Simulation summary

TiAl2 in I41/amd
functional: MACE-MPA-0 (machine-learned potential)
V/N: 15.8 Å^3/atom
experiment: TiAl2 (Cmmm): volume = 16.09 Å³/atom (diffraction)

BaSr2Sc4O9 in R-3m
functional: DFT-r2SCAN
ΔE_f: -3.55 eV/atom

Al2CoSO8 in Cmmm
functional: DFT-HSE06
cell length a: 5.864 Å
lattice parameter b: 6.231 Å
c-axis lattice parameter: 5.480 Å
ρ: 4.527 g/cm³
avg. NN distance r_NN: 1.710 Å
shortest Al–X distance (X in the first shell): 1.806 Å

double perovskite tricalcium tungstate, (100) in-plane biaxial strain of +1.5%, no out-of-plane cell relaxation
functional: DFT-PBEsol
remark: doubtful
direction-averaged hole mass m_h (harmonic mean): 4.145 m₀

CrZnO2 in Cmmm
functional: DFT-PBEsol
net spin moment: 0.00 μ_B/atom

CoTi in Pm-3m, -3.6% uniaxial strain parallel to [111]
functional: PET-OMat-S (machine-learned potential)
V/N: 13.1 Å^3/atom

TiHf2S4Se2 in P-3m1
functional: rev-vdW-DF2
D(E) averaged from about 0.2 eV below to about 0.2 eV above E_F: 0.130 states/eV per atom

W2CrCN2 in I4/mmm
functional: DFT-r2SCAN
D(E) averaged from about 0.2 eV below to about 0.2 eV above E_F: 0.608 states/eV per atom